Simulation summary

* L12 Pd<sub>3</sub>Au, +2% equibiaxial strain in (110): GGA-PBE ρ<sub>calc</sub> 13.16 g/cm^3, mean nearest-neighbour distance 2.774 angstrom, d<sub>min</sub>(Pd–first shell) 2.774 angstrom, maximum distance from Pd to its first-shell neighbors 2.881 angstrom, ε<sub>⊥</sub> (normal to the (110) plane) -1.786 %
* rhombohedral Sb<sub>2</sub>Se<sub>3</sub>: PBE+D3(BJ) ρ<sub>calc</sub> 6.090 g/cm^3, mean nearest-neighbour distance 2.835 angstrom, lattice constant a 4.022 angstrom, c-axis lattice parameter 28.06 angstrom, average distance from the Se site to its first coordination shell 2.887 angstrom; vs experiment: Sb2Se3 (Pnma): density 5.81 g/cm³ (300 K); Sb2Se3 (R-3m): a = 4.02 Å (film, 15 nm, RHEED)
* HgZnTe<sub>2</sub> in R3m: LDA ρ<sub>calc</sub> 7.147 g/cm^3, mean nearest-neighbour distance 2.654 angstrom, lattice constant a 4.403 angstrom, c-axis lattice parameter 21.64 angstrom, avg. NN distance at the Hg site (4 neighbors) 2.763 angstrom
* PbHgS<sub>2</sub> in P3m1: GGA-PBE ρ<sub>calc</sub> 6.251 g/cm^3, mean nearest-neighbour distance 2.661 angstrom, lattice constant a 4.273 angstrom, c-axis lattice parameter 7.928 angstrom, avg. NN distance at the Hg site (4 neighbors) 2.607 angstrom
* MgAg<sub>2</sub>Al in Fm-3m: GGA-PBE ρ<sub>calc</sub> 6.401 g/cm^3, mean nearest-neighbour distance 2.823 angstrom, lattice constant a 6.519 angstrom, avg. NN distance at the Al site (8 neighbors) 2.823 angstrom
* TlVC2 in R3m: GGA-PBEsol ρ<sub>calc</sub> 8.158 g/cm^3, mean nearest-neighbour distance 1.961 angstrom, lattice constant a 3.436 angstrom, c-axis lattice parameter 16.68 angstrom, avg. NN distance at the Tl site (4 neighbors) 2.265 angstrom
* TlCuMnN<sub>2</sub> in P-4m2: GGA-PBEsol ρ<sub>calc</sub> 7.515 g/cm^3, mean nearest-neighbour distance 2.134 angstrom, lattice constant a 3.508 angstrom, c-axis lattice parameter 6.301 angstrom, avg. NN distance at the Mn site (4 neighbors) 1.941 angstrom
* RuPt3Ni4Si8 in Pm: GGA-PBEsol ρ<sub>calc</sub> 8.960 g/cm^3, mean nearest-neighbour distance 2.324 angstrom, lattice constant a 7.883 angstrom, length of lattice vector b 3.427 angstrom, c-axis lattice parameter 7.894 angstrom, conventional unit cell angle β 95.21 deg
* Hg<sub>2</sub>TiSe<sub>4</sub> in I-4: LDA ρ<sub>calc</sub> 7.155 g/cm^3, mean nearest-neighbour distance 2.456 angstrom, lattice constant a 5.646 angstrom, c-axis lattice parameter 11.14 angstrom, avg. NN distance at the Ti site (4 neighbors) 2.384 angstrom
* InBSb2 in Cm: GGA-PBE ρ<sub>calc</sub> 6.816 g/cm^3, mean nearest-neighbour distance 2.342 angstrom, lattice constant a 6.088 angstrom, length of lattice vector b 5.221 angstrom, c-axis lattice parameter 6.076 angstrom, conventional unit cell angle β 111.4 deg
* LuGaPb in Imma: GGA-PBE ρ<sub>calc</sub> 9.918 g/cm^3, mean nearest-neighbour distance 2.915 angstrom, lattice constant a 5.283 angstrom, length of lattice vector b 7.143 angstrom, c-axis lattice parameter 8.020 angstrom, avg. NN distance at the Pb site (12 neighbors) 3.300 angstrom
* Mg3Cd5Te8 in Pm: GGA-PBE ρ<sub>calc</sub> 4.833 g/cm^3, mean nearest-neighbour distance 2.836 angstrom, lattice constant a 9.299 angstrom, length of lattice vector b 4.657 angstrom, c-axis lattice parameter 13.93 angstrom, conventional unit cell angle β 109.4 deg
* Hf3Zr5N8 in P-6m2, P-6m2 order with 12% unlike pairs: r²SCAN ρ<sub>calc</sub> 9.661 g/cm^3, mean nearest-neighbour distance 2.275 angstrom, lattice constant a 3.166 angstrom, c-axis lattice parameter 21.85 angstrom
* Al2PBr in P-6m2: rev-vdW-DF2 ρ<sub>calc</sub> 2.674 g/cm^3, mean nearest-neighbour distance 2.420 angstrom, lattice constant a 3.799 angstrom, c-axis lattice parameter 16.38 angstrom, avg. NN distance at the Al site (3 neighbors) 2.719 angstrom
* Ga<sub>2</sub>SeS in P-6m2, P-6m2 site ordering, fraction of unlike pairs = 0%: PBE+D3(BJ) ρ<sub>calc</sub> 4.507 g/cm^3, mean nearest-neighbour distance 2.417 angstrom, lattice constant a 3.695 angstrom, c-axis lattice parameter 31.23 angstrom
* Cs<sub>2</sub>Au<sub>2</sub>Br<sub>5</sub>F in Fmm2: GGA-PBE ρ<sub>calc</sub> 5.015 g/cm^3, mean nearest-neighbour distance 2.663 angstrom, lattice constant a 11.17 angstrom, length of lattice vector b 11.81 angstrom, c-axis lattice parameter 10.83 angstrom, average distance from the F site to its first coordination shell 2.036 angstrom
* In<sub>3</sub>P<sub>2</sub>Sb in C222<sub>1</sub>: GGA-PBEsol ρ<sub>calc</sub> 5.191 g/cm^3, mean nearest-neighbour distance 2.595 angstrom, lattice constant a 6.102 angstrom, length of lattice vector b 18.17 angstrom, c-axis lattice parameter 6.095 angstrom
* CrMnCl<sub>3</sub>Br<sub>3</sub> in R3: rev-vdW-DF2 ρ<sub>calc</sub> 3.864 g/cm^3, mean nearest-neighbour distance 2.408 angstrom, lattice constant a 6.170 angstrom, c-axis lattice parameter 17.71 angstrom, avg. NN distance at the Mn site (6 neighbors) 2.455 angstrom
* TaPtSi<sub>2</sub> in Pmn2<sub>1</sub>: GGA-PBEsol ρ<sub>calc</sub> 12.34 g/cm^3, mean nearest-neighbour distance 2.495 angstrom, lattice constant a 4.365 angstrom, length of lattice vector b 5.364 angstrom, c-axis lattice parameter 4.968 angstrom, avg. NN distance at the Ta site (16 neighbors) 2.986 angstrom
* BaLi<sub>2</sub>Se<sub>2</sub> in I4/mmm: GGA-PBEsol ρ<sub>calc</sub> 4.616 g/cm^3, mean nearest-neighbour distance 2.719 angstrom, lattice constant a 4.082 angstrom, c-axis lattice parameter 13.35 angstrom, avg. NN distance at the Li site (4 neighbors) 2.547 angstrom
* GeSc<sub>2</sub>Te<sub>4</sub> in I-4m2: GGA-PBEsol ρ<sub>calc</sub> 5.705 g/cm^3, mean nearest-neighbour distance 2.884 angstrom, lattice constant a 5.828 angstrom, c-axis lattice parameter 11.53 angstrom, avg. NN distance at the Sc site (6 neighbors) 2.902 angstrom
* PtCoB<sub>2</sub> in Pmn2<sub>1</sub>: GGA-PBEsol ρ<sub>calc</sub> 12.29 g/cm^3, mean nearest-neighbour distance 1.960 angstrom, lattice constant a 3.005 angstrom, length of lattice vector b 6.460 angstrom, c-axis lattice parameter 3.837 angstrom, avg. NN distance at the Pt site (7 neighbors) 2.441 angstrom
* ScNbPb<sub>4</sub> in I422: GGA-PBEsol ρ<sub>calc</sub> 10.68 g/cm^3, mean nearest-neighbour distance 2.988 angstrom, lattice constant a 7.158 angstrom, c-axis lattice parameter 5.870 angstrom, avg. NN distance at the Pb site (9 neighbors) 3.296 angstrom
* Bi<sub>7</sub>AsTe<sub>4</sub> in P3m1: PBE+D3(BJ) ρ<sub>calc</sub> 8.855 g/cm^3, mean nearest-neighbour distance 3.067 angstrom, lattice constant a 4.262 angstrom, c-axis lattice parameter 24.41 angstrom, average distance from the Te site to its first coordination shell 3.212 angstrom
* CdZn<sub>3</sub>O<sub>4</sub> in Cm: r²SCAN ρ<sub>calc</sub> 5.978 g/cm^3, mean nearest-neighbour distance 1.998 angstrom, lattice constant a 12.19 angstrom, length of lattice vector b 3.318 angstrom, c-axis lattice parameter 5.780 angstrom, conventional unit cell angle β 117.8 deg
* ScTa in P4/mmm: GGA-PBE ρ<sub>calc</sub> 9.265 g/cm^3, mean nearest-neighbour distance 2.902 angstrom, lattice constant a 2.902 angstrom, c-axis lattice parameter 4.809 angstrom, avg. NN distance at the Sc site (12 neighbors) 3.074 angstrom
* Ga<sub>2</sub>TeSe in P3m1, P3m1 site ordering, fraction of unlike pairs = 33%: PBE+D3(BJ) ρ<sub>calc</sub> 5.284 g/cm^3, mean nearest-neighbour distance 2.517 angstrom, lattice constant a 3.939 angstrom, c-axis lattice parameter 32.37 angstrom
* HgZnSe<sub>2</sub> in R3m: r2SCAN+D3(BJ) ρ<sub>calc</sub> 6.876 g/cm^3, mean nearest-neighbour distance 2.496 angstrom, lattice constant a 4.148 angstrom, c-axis lattice parameter 20.61 angstrom, smallest separation between any mercury atom and another atom 2.629 angstrom
* Sn<sub>2</sub>GeSiTe<sub>8</sub> in Pmmm: r²SCAN ρ<sub>calc</sub> 5.751 g/cm^3, mean nearest-neighbour distance 2.813 angstrom, lattice constant a 4.235 angstrom, length of lattice vector b 9.608 angstrom, c-axis lattice parameter 9.643 angstrom, average distance from the Te site to its first coordination shell 2.919 angstrom
* SmCuSn in P6<sub>3</sub>mc: GGA-PBEsol ρ<sub>calc</sub> 8.222 g/cm^3, mean nearest-neighbour distance 2.797 angstrom, lattice constant a 4.556 angstrom, c-axis lattice parameter 7.475 angstrom, avg. NN distance at the Sm site (14 neighbors) 3.304 angstrom; vs experiment: a = 4.551 Å (single crystal, single-crystal X-ray diffraction)
* ZrTaC<sub>2</sub> in R-3m: GGA-PBEsol ρ<sub>calc</sub> 10.47 g/cm^3, mean nearest-neighbour distance 2.253 angstrom, lattice constant a 3.209 angstrom, c-axis lattice parameter 15.80 angstrom, avg. NN distance at the Zr site (6 neighbors) 2.316 angstrom
* ScPbAsI2 in P-6m2: rVV10 ρ<sub>calc</sub> 4.702 g/cm^3, mean nearest-neighbour distance 3.015 angstrom, lattice constant a 4.437 angstrom, c-axis lattice parameter 12.03 angstrom, avg. NN distance at the Sc site (3 neighbors) 2.562 angstrom